| formula | space group | case | functional | remark | result | measured |
|---|---|---|---|---|---|---|
| FePtSb | P-62m | at p = 6 GPa | LAK | - | magnetic moment per atom 1.0 Bohr magnetons per atom | - |
| CuZn3O4 | Cm | - | vdW-DF2 | - | calculated electronic band gap 0.0 eV | - |
| Cd3Mg3S5Se | P3m1 | - | MACE-MPA-0 (machine-learned potential) | - | second-order elastic constant C44 13.75 GPa; νH 0.359; longitudinal wave velocity of the polycrystalline aggregate 4.552 km/s; polycrystalline transverse sound velocity 2.137 km/s; elastic Debye temperature θD 243.5 K | - |
| FeSe | P4/nmm | - | rev-vdW-DF2 | doubtful | cell volume per atom 18 Å³ per atom | volume = 19.68 Å³/atom (293 K, diffraction) |
| CaC2-type BaO2 | - | - | DFT (PBE) | without LO-TO splitting | highest optical phonon frequency at Γ 875 1/cm | highest zone-centre phonon = 843 cm⁻¹ (powder, Raman) |
| Ga3P2As | P3m1 | +2.25% uniaxial strain parallel to [0001] | HSE06@PBE | - | calculated min. direct gap 2.097 eV | - |
| CrPb | P6_3/mmc | cell parameters taken from CrSb | DFT (PBE) | - | maximum local spin moment 2.790 μ_B | - |
| ScBiO3 | R32 | - | SevenNet-l3i5 (machine-learned potential) | - | cell volume per atom 14 Å³ per atom | ScBiO3 (C2): volume = 13.73 Å³/atom (diffraction) |
| MoGeC2 | P3m1 | - | DFT (PBEsol) | - | minimum optical phonon frequency ω_min at the Γ point (imaginary modes negative) 77.88 1/cm | - |
| CdZn2Te3 | C222_1 | biaxial ε∥ = +2.25%, (100) plane | GLLB-SC | - | directionally averaged hole effective mass (harmonic mean) 0.212 mₑ | - |
| BaNi2In9 | P6/mmm | - | DFT (PBE) | - | maximum local spin moment 0.000 μ_B | - |
| CdZnSn2O6 | R3 | - | DFT (PBE) | - | ΔEf -1.5 eV atom⁻¹ | - |
| HfNiSi4 | Amm2 | at 4 GPa | DFT (PBE) | - | lattice parameter a 3.645 Å; b lattice parameter 3.590 Å; unit-cell edge length c 12.96 Å; mass per unit volume 6.845 g cm⁻³; mean nearest-neighbour (NN) spacing 2.482 Å; average Hf-site bond length (10 nearest neighbors) 2.756 Å | - |
| LiHfZr2 | Pmm2 | at p = 1.5 GPa | DFT (PBE) | - | electronic density of states near the Fermi level (within about 0.2 eV) 1.183 states/eV per atom | - |
| SbPN2Cl4 | Cm | cell parameters taken from BiPN2Cl4 | DFT (LDA) | - | calculated min. direct gap 2.365 eV | - |
| Li2Ag3F6 | C2/m | - | DFT (PBE) | - | ΔEf -1.7 eV atom⁻¹ | - |
| Mn6ZnGeC2 | P4/mmm | - | AM05 | doubtful: it includes the strain energy of another functional's geometry | ΔEf -0.1 eV atom⁻¹ | - |
| Rb4HCl3 | Imma | - | DFT (PBEsol) | - | cell volume per atom 33 Å³ per atom | - |
| Li2Ni3Ga | R-3m | +1% biaxial strain in the (10-10) plane | DFT (PBEsol) | - | cell volume per atom 13 Å³ per atom | - |
| Pd | Fm-3m | - | DFT (LDA) | - | electronic density of states near the Fermi level (within about 0.2 eV) 2.049 states/eV per atom; average vF 3.074 10⁵ m/s; Hill-averaged shear modulus GH 58.80 GPa; E_VRH 162.4 GPa; second-order elastic constant C11 271.9 GPa; second-order elastic constant C12 204.3 GPa | shear modulus = 44.1 GPa (polycrystal, 293 K), Young's modulus = 112 GPa, C11 = 227.1 GPa (single crystal, 300 K), C12 = 173 GPa (single crystal, 298 K) |
| Mg3Hg2ZnSe6 | P3m1 | - | DFT (PBE) | - | mass per unit volume 5.075 g cm⁻³; mean nearest-neighbour (NN) spacing 2.593 Å; lattice parameter a 4.277 Å; unit-cell edge length c 20.93 Å; average Se-site bond length (4 nearest neighbors) 2.620 Å | - |
| CaMn2SnO6 | Amm2 | - | PBE+U | - | magnetic moment per atom 0.7 Bohr magnetons per atom | - |
| HfZrGe2O8 | Pmm2 | at p = 4 GPa | HSE06@PBE | - | calculated electronic band gap 2.6 eV | - |
| Ta2WN3 | R32 | - | rev-vdW-DF2 | - | ΔEf -1.0 eV atom⁻¹ | - |
| Ga4As3 | R-3m | - | DFT (PBEsol) | - | mass per unit volume 6.327 g cm⁻³; mean nearest-neighbour (NN) spacing 2.603 Å; lattice parameter a 3.791 Å; unit-cell edge length c 31.85 Å; first-shell ⟨d⟩ at the Ga site 2.640 Å | - |
| SnGe3Si2N8 | Pm | biaxial ε∥ = -0.8%, (001) plane | HSE06@PBE | - | calculated electronic band gap 3.6 eV | - |
| ordered Ga0.75Al0.25P | Amm2 | - | DFT (PBEsol) | - | calculated electronic band gap 1.4 eV | - |
| NaAgFBr | R3m | - | PET-MAD-S 1.6 (machine-learned potential) | - | ΔEf -1.6 eV atom⁻¹ | - |
| ScNbO4 | P-4m2 | at p = 2 GPa | DFT (PBE) | - | cell volume per atom 11 Å³ per atom | - |
| TiCr2MoN4 | Pmm2 | - | DFT (r2SCAN) | - | electronic density of states near the Fermi level (within about 0.2 eV) 0.360 states/eV per atom; spin polarisation in the vicinity of the Fermi level 16.61 %; maximum local spin moment 0.828 μ_B | - |
| MgIn2HfO6 | P-3m1 | +2.25% uniaxial strain along [11-20], other dimensions held | DFT (r2SCAN) | doubtful | directionally averaged hole effective mass (harmonic mean) 2.068 mₑ | - |
| Hf2GeTiO8 | P-42m | - | DFT (PBEsol) | - | mass per unit volume 8.272 g cm⁻³; mean nearest-neighbour (NN) spacing 1.883 Å; lattice parameter a 5.032 Å; unit-cell edge length c 4.799 Å; average Ge-site bond length (8 nearest neighbors) 2.179 Å | - |